Computed values

MS1 gives I4Na2Sr in C2/m an average volume per atom of 42.1 Å³ per atom.

r²SCAN+D3(BJ) gives Se8Ti3Zr in R-3m a N(E) within ~0.4 eV of EF of 0.215 states/eV per atom.

PET-MAD-S 1.6 (machine-learned potential) predicts that SnVZr in I4/mmm has an E_f of -0.35 eV per atom.

PBEsol predicts that O6PbSnTi2 in R3m has an average high-frequency dielectric constant of 7.638 and a directionally averaged long-wavelength refractive index of 2.764.

WC predicts that BaFGeSc in P4/nmm ((110) plane strained biaxially by -1%) has an average volume per atom of 24.3 Å³ per atom.

HSEsol predicts that Mn2Pb2S3Te in Pm has a calculated direct band gap of 2.147 eV and a maximum local spin moment of 4.377 μ_B.

r2SCAN predicts that AuGeLi2 in F-43m has an average volume per atom of 14.7 Å³ per atom. Measurements on it find a volume of 14.68 Å³/atom (diffraction).

r2SCAN predicts that HgTe in F-43m (at 1 GPa) has an average volume per atom of 34.7 Å³ per atom. In experiments on HgTe (F-43m) at ambient pressure, the volume is 33.50 Å³/atom (diffraction).

PBEsol predicts that HOSeY in P2_1/m ((001) plane strained biaxially by -4.5%) has a strain energy per atom of 28.74 meV/atom and an average of the two in-plane principal stresses (tension taken as positive) of -6.393 GPa.

r²SCAN+rVV10 predicts that Hf3PtS3Se5 in P3m1 ((0001) plane strained biaxially by +2%) has a lowest zone-center optical phonon frequency (negative if imaginary) of 16.30 cm^-1.

PET-OMat-S (machine-learned potential) predicts that Co3TaTi4 in P4/mmm has an average volume per atom of 14.3 Å³ per atom.

PBEsol gives GeOSr3 in Pm-3m (at the lattice parameters of Ca3GeO) (remark: without LO-TO splitting) a top zone-centre optical mode of 408 cm^-1.

mTASK predicts that double perovskite La2LiNbO6 (remark: doubtful) has a direction-averaged hole mass mh (harmonic mean) of 2.248 m_0.

MACE-MPA-0 (machine-learned potential) predicts that In3AlP2Sb2 in P3m1 has a lowest zone-center optical phonon frequency (negative if imaginary) of 32.55 cm^-1.

PBEsol predicts that SrSiO3 in Pm-3m (-1.6% uniaxial strain along [110]) has a strain energy per atom of 3.442 meV/atom and a σ_uniaxial (tensile > 0) of -6.743 GPa.

PBEsol predicts that AlC4Hf2Ti in Pmmm (remark: without LO-TO splitting) has a top zone-centre optical mode of 710 cm^-1.